Calculations on LaYInZn (F-43m, no. 216) with PBEsol yield an atomic volume of 25.9 Å^3/atom.
Calculations on osbornite (TiN) with LDA yield an atomic volume of 9.1 Å^3/atom. In the lab, it shows a volume of 9.51 Å³/atom (diffraction).